GeSi5C6 [P3m1]; GGA-PBE; calculated density 3.663 g/cm3; average nearest-neighbor distance 1.902 Å; length of lattice vector a 3.120 Å; lattice parameter c 15.33 Å; mean bond length between the Ge site and its 4 nearest neighbours 1.954 Å
tetragonal CaMn₂O₄ [#88]; r²SCAN (remark: not the ground state); calculated density 4.309 g/cm3; average nearest-neighbor distance 1.944 Å; length of lattice vector a 5.883 Å; lattice parameter c 9.531 Å; mean bond length between the Ca site and its 4 nearest neighbours 2.328 Å; vs measured: CaMn2O4 (marokite, Pbcm): density = 4.64 g/cm³ (measured specific gravity)
WC-type TaC [P-6m2]; GGA-PBEsol; calculated density 14.16 g/cm3; average nearest-neighbor distance 2.256 Å; length of lattice vector a 3.024 Å; lattice parameter c 2.856 Å; mean bond length between the Ta site and its 6 nearest neighbours 2.256 Å; vs measured: TaC (fcc, Fm-3m): density = 14.48 g/cm³
MgZn3Cl8 [Immm]; r²SCAN; calculated density 3.288 g/cm3; average nearest-neighbor distance 2.418 Å; length of lattice vector a 7.196 Å; lattice parameter b 8.404 Å; lattice parameter c 8.419 Å; mean bond length between the Cl site and its 3 nearest neighbours 2.477 Å
Be12Mn [I4/mmm]; GGA-PBEsol; calculated density 2.568 g/cm3; average nearest-neighbor distance 2.135 Å; length of lattice vector a 7.165 Å; lattice parameter c 4.109 Å; mean bond length between the Mn site and its 20 nearest neighbours 2.607 Å; vs measured: density = 2.403 g/cm³ (X-ray density), a = 7.276, c = 4.256 Å (ThMn12 type)
CaCdI4 [C2/m]; PBE+D3(BJ); calculated density 4.872 g/cm3; average nearest-neighbor distance 3.034 Å; length of lattice vector a 14.05 Å; lattice parameter b 4.329 Å; lattice parameter c 7.516 Å; ∠(a, c) of the conventional cell 100.2 degrees
monoclinic Sc₂In₃B₃N₈ [#6]; GGA-PBEsol; calculated density 5.366 g/cm3; average nearest-neighbor distance 1.787 Å; length of lattice vector a 5.745 Å; lattice parameter b 3.155 Å; lattice parameter c 9.884 Å; ∠(a, c) of the conventional cell 90.59 degrees
orthorhombic Pb₂Mn₂PAs [#25]; GGA-PBE; calculated density 8.279 g/cm3; average nearest-neighbor distance 2.656 Å; length of lattice vector a 4.070 Å; lattice parameter b 4.073 Å; mean bond length between the Pb site and its 13 nearest neighbours 3.427 Å
cubic Ta₂MoHg [#225]; GGA-PBEsol; calculated density 15.62 g/cm3; average nearest-neighbor distance 2.833 Å; length of lattice vector a 6.543 Å; mean bond length between the Hg site and its 8 nearest neighbours 2.833 Å
monoclinic Nb₂Ti₂Se₅Te₃ [#6]; r2SCAN+D3(BJ); calculated density 6.057 g/cm3; average nearest-neighbor distance 2.625 Å; length of lattice vector a 6.169 Å; lattice parameter b 3.565 Å; lattice parameter c 13.20 Å; ∠(a, c) of the conventional cell 90.17 degrees
trigonal ordered TiS₀.₅Se₁.₅ [#156]; PBE+D3(BJ); calculated density 5.066 g/cm3; average nearest-neighbor distance 2.495 Å; length of lattice vector a 3.446 Å; lattice parameter c 11.63 Å; mean bond length between the Ti site and its 6 nearest neighbours 2.508 Å
rhombohedral Cd₂SnGeO₆ [#146]; GGA-PBEsol; calculated density 7.455 g/cm3; average nearest-neighbor distance 1.987 Å; length of lattice vector a 5.419 Å; lattice parameter c 13.46 Å; mean bond length between the Cd site and its 3 nearest neighbours 2.193 Å
Cs2AgYCl6 [Fm-3m]; GGA-PBEsol; calculated density 3.798 g/cm3; average nearest-neighbor distance 2.840 Å; length of lattice vector a 10.57 Å; mean bond length between the Ag site and its 6 nearest neighbours 2.679 Å; vs measured: a = 10.693 Å (elpasolite (cubic K2NaAlF6 type), powder X-ray diffraction)
rock-salt sodium hydride, -1.2% strain applied along the [001] axis; GGA-PBEsol; calculated density 1.459 g/cm3; average nearest-neighbor distance 2.367 Å; shortest Na–neighbor distance in the first coordination shell 2.367 Å; maximum first-shell Na–neighbour separation r_max 2.402 Å; average strain perpendicular to the loading direction 0.254 %; vs measured: unstrained NaH (Fm-3m): density = 1.39 g/cm³ (298 K)
tetragonal BaAl₂HfO₆ [#123]; GGA-PBE; calculated density 7.214 g/cm3; average nearest-neighbor distance 2.011 Å; length of lattice vector a 3.775 Å; lattice parameter c 7.524 Å; mean bond length between the Hf site and its 12 nearest neighbours 2.530 Å
orthorhombic Ga₃PAs₂ [#44]; GGA-PBE; calculated density 4.754 g/cm3; average nearest-neighbor distance 2.421 Å; length of lattice vector a 4.005 Å; lattice parameter b 12.01 Å; lattice parameter c 5.662 Å; mean bond length between the Ga site and its 4 nearest neighbours 2.453 Å
tetragonal CaMnZn [#129]; GGA-PBEsol; calculated density 4.356 g/cm3; average nearest-neighbor distance 2.706 Å; length of lattice vector a 4.139 Å; lattice parameter c 7.138 Å; mean bond length between the Zn site and its 4 nearest neighbours 2.526 Å
hexagonal TiMoTe₂Se₂ [#187]; PBE+D3(BJ); calculated density 6.889 g/cm3; average nearest-neighbor distance 2.639 Å; length of lattice vector a 3.480 Å; lattice parameter c 12.80 Å; mean bond length between the Te site and its 3 nearest neighbours 2.712 Å
ZnSc2S4 [Fd-3m]; GGA-PBEsol; calculated density 3.346 g/cm3; average nearest-neighbor distance 2.396 Å; length of lattice vector a 10.40 Å; mean bond length between the Sc site and its 6 nearest neighbours 2.555 Å; vs measured: a = 10.483 Å (spinel)
PtCd4 [Ccce]; DFT-LDA; calculated density 9.675 g/cm3; average nearest-neighbor distance 2.693 Å; length of lattice vector a 6.013 Å; lattice parameter b 12.22 Å; lattice parameter c 6.023 Å; mean bond length between the Cd site and its 2 nearest neighbours 2.696 Å
monoclinic ordered TaS₀.₅Se₁.₅ [#8]; PBE+D3(BJ); calculated density 8.450 g/cm3; average nearest-neighbor distance 2.523 Å; length of lattice vector a 11.78 Å; lattice parameter b 6.774 Å; lattice parameter c 7.338 Å; ∠(a, c) of the conventional cell 122.1 degrees
orthorhombic Ag₄CuAuIn₂ [#25]; GGA-PBE; calculated density 10.47 g/cm3; average nearest-neighbor distance 2.894 Å; length of lattice vector a 4.744 Å; lattice parameter b 5.903 Å; lattice parameter c 5.221 Å; mean bond length between the Au site and its 12 nearest neighbours 2.972 Å
tetragonal CaMgW₂Se₈ [#82]; GGA-PBEsol; calculated density 5.638 g/cm3; average nearest-neighbor distance 2.416 Å; length of lattice vector a 6.162 Å; lattice parameter c 16.50 Å; mean distance between the Se site and its first-shell neighbors 2.328 Å
B2 InRh; GGA-PBEsol; calculated density 11.13 g/cm3; average nearest-neighbor distance 2.763 Å; length of lattice vector a 3.190 Å; mean bond length between the In site and its 8 nearest neighbours 2.763 Å; vs measured: a = 3.196 Å
rhombohedral CoNiAl₂ [#160]; GGA-PBEsol; calculated density 5.677 g/cm3; length of lattice vector a 2.689 Å; lattice parameter c 24.04 Å; mean bond length between the Ni site and its 12 nearest neighbours 2.568 Å
Ge7Sn [P3m1]; GGA-PBEsol; calculated density 5.353 g/cm3; average nearest-neighbor distance 2.481 Å; length of lattice vector a 4.089 Å; lattice parameter c 13.44 Å; mean bond length between the Sn site and its 4 nearest neighbours 2.588 Å
hexagonal TiNbAlC [#187], 0% unlike-species pairs, P-6m2 ordering; GGA-PBEsol; calculated density 5.337 g/cm3; average nearest-neighbor distance 2.313 Å; length of lattice vector a 3.062 Å; lattice parameter c 27.55 Å
orthorhombic silicon(IV) oxide [#46]; GGA-PBEsol; calculated density 1.826 g/cm3; average nearest-neighbor distance 1.615 Å; vs measured: SiO2 (low moganite, C2/c): density = 2.62 g/cm³ (298 K, crystallographic)
stannite-type Cu₂CdSiTe₄; r²SCAN; calculated density 5.765 g/cm3; average nearest-neighbor distance 2.596 Å; length of lattice vector a 6.148 Å; lattice parameter c 11.86 Å; mean bond length between the Cd site and its 4 nearest neighbours 2.843 Å; vs measured: density = 5.86 g/cm³ (stannite, 300 K, X-ray), a = 6.073 Å (tetragonal)
In2GaAlS6 [Cm]; GGA-PBEsol; calculated density 4.161 g/cm3; average nearest-neighbor distance 2.386 Å; length of lattice vector a 15.54 Å; lattice parameter b 3.740 Å; lattice parameter c 7.298 Å; ∠(a, c) of the conventional cell 102.6 degrees
wurtzite indium monoantimonide; GGA-PBE; calculated density 5.420 g/cm3; average nearest-neighbor distance 2.864 Å; length of lattice vector a 4.669 Å; lattice parameter c 7.680 Å; mean bond length between the Sb site and its 4 nearest neighbours 2.866 Å; vs measured: InSb (F-43m): density = 5.78 g/cm³ (300 K); InSb (P63mc): a = 4.571, c = 7.522 Å (nanostructure, X-ray diffraction)
BeSrF4 [Pmmn]; rev-vdW-DF2; calculated density 3.433 g/cm3; average nearest-neighbor distance 1.694 Å; length of lattice vector a 5.373 Å; lattice parameter b 7.285 Å; lattice parameter c 4.266 Å; mean bond length between the Sr site and its 4 nearest neighbours 2.438 Å